Computed values

r2SCAN meta-GGA run on CsTlF₄ (Amm2, #38) finished: ρ = 5.17 g cm⁻³, signed distance to the hull of all other phases (positive above) = 22 meV per atom [measured: CsTlF4 (Pca21): density = 5.86 g/cm³ (X-ray)]
r2SCAN meta-GGA run on BaPtGe (P213) finished: solar absorptivity of a planar surface = 53 %, plasmonic figure of merit −ε′/ε″ at 633 nm = 0.00, R at 633 nm = 41 %, visible light transmission (VLT) at 10 nm film thickness = 31 %
PBEsol, at 300 K with vibrations run on TbNiAl (P-62m, #189) finished: V(300 K) from PBEsol including phonons = 17.83 Å³/atom [measured: volume = 18.21 Å³/atom (diffraction)]
r2SCAN+rVV10 run on SiCN (Pbcn, #60) finished: V/N = 12.2 Å³/atom
rev-vdW-DF2 run on ThSnTe₄ (Cmc2₁, #36) finished: formation energy from the elements = -0.70 eV per atom
r2SCAN meta-GGA run on Li₂MgAu₃ (P4/mmm, #123) finished: r2SCAN square-wire resistivity ρ (w = 8 nm, T = 300 K) = 14.1 micro-ohm cm
r2SCAN, of the electrons alone, at long wavelengths run on TlPt₂S₃ (P6₃mc, #186) finished: birefringence δ = 0.422, index of refraction (n) = 3.505
r2SCAN meta-GGA run on CsBiF₆ (R-3, #148) (remark: without LO-TO splitting) finished: top zone-centre optical mode = 548 1/cm
r2SCAN+rVV10 run on Sc₃NiC₄ (Immm, #71) finished: degree of current spin polarization (negative when minority-spin dominated) = 0.0 %, square root of the Fermi-surface average of v_F² = 3.74 10⁵ m/s, smallest principal plasma frequency = 1.62 eV, ρλ product = 27.8 10⁻¹⁶ Ω m², minimum ρλ over the transport axes = 18.7 10⁻¹⁶ Ω m², (ρλ)_max (worst axis) = 60.2 10⁻¹⁶ Ω m²
r2SCAN+D4 run on β-PtI₂ finished: minimum splitting between the top two valence bands near the VBM = 0.00 eV, lowest hole effective mass in any crystal direction = 1.55 mₑ, largest principal effective mass of holes = 5.17 mₑ, energy separation between the highest and second-highest valence bands at the VBM k-point = 0.18 eV, limited electron density-of-states effective mass = 2.62 mₑ
HSE06 hybrid DFT run on MgZnSi (F-43m, #216) finished: calculated band gap = 0.00 eV
r2SCAN meta-GGA run on Ti₂SeS₂ (C2/m, #12) (remark: the magnetic order is undecided) finished: magnetization M = 0.00 μB/atom
r2SCAN meta-GGA run on RbBF₄ (R3m, #160) finished: magnetization M = 0.00 μB/atom
r2SCAN+rVV10 run on YThTe4I (Amm2) finished: solar absorptivity of a planar surface = 62 %, plasmonic figure of merit −ε′/ε″ at 633 nm = 0.00, R at 633 nm = 25 %, polarization contrast in reflectance at 633 nm = 5 points
r2SCAN+rVV10 run on ordered BiI₀.₅Br₀.₅ (C2/m, #12) finished: interchain binding energy = 241 meV/Å, interchain binding energy without dispersion correction = 73 meV/Å
r2SCAN meta-GGA run on TlSnIF₂ (Cm, #8) finished: V/N = 26.6 Å³/atom
r2SCAN, from the optical spectrum run on YMg2S3 (C2/m) finished: Drude plasma energy ħω_p = 3.19 eV
r2SCAN meta-GGA run on CsGeClF₂ (P2₁/m, #11) finished: high-frequency dielectric constant = 2.76
DFT (PBEsol) run on HoAgZn₂ (Fm-3m, #225) (remark: 4f moments left out) finished: magnetization M = 0.00 μB/atom
r2SCAN+rVV10 run on TlNiTiTe₃ (P2₁/m, #11) finished: ρ = 7.35 g cm⁻³, signed distance to the hull of all other phases (positive above) = 17 meV per atom, E_coh per atom = 3.82 eV per atom, DOS at E_F = 0.51 per eV per atom
r2SCAN+rVV10 run on Zr₂CSe₂ (P-3m1, #164) finished: V/N = 19.8 Å³/atom
r2SCAN meta-GGA run on CdCN₂ (R-3m, #166) finished: magnetization M = 0.00 μB/atom
the Bethe-Salpeter equation (on r2SCAN's bands) run on BaCO3 (P63mc), gap: HSE06 finished: Bethe-Salpeter binding energy E_b of the first singlet exciton = 2.139 eV, splitting between the lowest singlet and the lowest bright exciton = 1573 meV, total oscillator strength density of the lowest-lying bright exciton = 0.84 per nm³, f_osc (first bright exciton, optimal polarization) = 1.3 per nm³, singlet–triplet exchange splitting of the lowest exciton = 227.3 meV
r2SCAN meta-GGA run on CsNb₂HO₅ (Pna2₁, #33) finished: ρ = 4.64 g cm⁻³, signed distance to the hull of all other phases (positive above) = 32 meV per atom, E_coh per atom = 5.78 eV per atom